Simulation summary

Ta₂CoAl₃ in No. 166; SevenNet-l3i5 (machine-learned potential); shear modulus (Hill average) 76.59 GPa; Young's modulus (Hill average) 199.6 GPa; elastic constant C11 257.4 GPa; elastic constant C12 117.6 GPa; elastic constant C13 113.2 GPa; elastic constant C33 326.0 GPa
Ru₅Ni₂Ge₄ in No. 156; PET-OMat-S (machine-learned potential); formation energy -0.1 eV per atom
Cd₂Hg₄S₃Se₃ in No. 8; HSE12; calculated smallest direct gap 0.863 eV
KBrF₆ in No. 166; PET-MAD-S 1.6 (machine-learned potential); volume 15 Å³ per atom
β-Li₃TaO₄, at 2.5 gigapascals; GGA-PBEsol; volume 9 Å³ per atom; vs expt.: Li3TaO4 (C2/c) at ambient pressure: volume = 9.43 Å³/atom (293 K, diffraction)
Ca₂TiS₂Se₂ in No. 139; PET-OMat-S (machine-learned potential); elastic constant C44 18.95 GPa; Poisson's ratio (Hill average) 0.318; longitudinal speed of sound in a polycrystal 5.143 km/s; transverse speed of sound in a polycrystal 2.657 km/s; elastic Debye temperature 309.1 K
FeCo₂Ga in No. 225; BEEF-vdW; density of states within about 0.2 eV of the Fermi level 0.284 states/eV per atom; mean Fermi velocity 6.023 10⁵ m/s; spin polarisation near the Fermi level 49.47 %; shear modulus (Hill average) 86.49 GPa; Young's modulus (Hill average) 224.1 GPa; elastic constant C11 245.3 GPa
high-temperature tetragonal La₂NiO₄, uniaxial [001] strain of +1.5%; GGA-PBEsol (remark: not the ground state; doubtful); energy relative to the unstrained cell 1.199 meV/atom; uniaxial stress, positive in tension 2.089 GPa
WPtGe in No. 62; PET-MAD-S 1.6 (machine-learned potential); bulk modulus 231 GPa
NaSc₂BiO₆ in No. 146; DD-r2SCANH; calculated smallest direct gap 3.707 eV
Ag2CoAu9 in C2/m; r²SCAN; magnetic moment 0.2 μB per atom
Sr₂HfIrO₆ in No. 12; r2SCAN+D3(BJ); formation energy -2.8 eV per atom
ZrNbZn₆ in No. 65, ordered variant in Cmmm; MACE-MPA-0 (machine-learned potential); volume 16 Å³ per atom
ZrTi₂VC₄ in No. 12, -3.6% biaxial strain parallel to (001); AM05 (remark: doubtful: the average over energy may be far from the value at the Fermi level itself, and can even change the other way); density of states within about 0.2 eV of the Fermi level 0.292 states/eV per atom
MoNi3Cu4 in P-4m2; LDA; volume 11 Å³ per atom
LaPtPb₂Si in No. 107; HISS; bulk modulus 84 GPa
In4SnSb2Se in C2; PET-OMAD-S (machine-learned potential); energy relative to the I-42m order 4.253 meV/atom
Fe₁₃Ga₃ in No. 38; r²SCAN; longest distance from Fe to its first shell of neighbours 3.142 Å
Li₆UO₆ in No. 166; PET-MAD-S 1.6 (machine-learned potential); volume 11 Å³ per atom; vs expt.: volume = 11.35 Å³/atom (diffraction)
PuCo2 in Fd-3m; PET-OMat-S (machine-learned potential); formation energy 0.0 eV per atom
ZrNiSi in No. 62; SOGGA (remark: doubtful: the average over energy may be far from the value at the Fermi level itself, and can even change the other way); density of states within about 0.4 eV of the Fermi level 0.476 states/eV per atom
AgAlP2SeS5 in P1; r2SCAN+D3(BJ); formation energy -0.6 eV per atom
YZnAl in No. 194, -3.6% biaxial strain parallel to (0001); GGA-PBEsol; energy relative to the unstrained cell 28.20 meV/atom; mean in-plane stress, positive in tension -6.590 GPa
Nb₇Si in No. 139; MS2; volume 17 Å³ per atom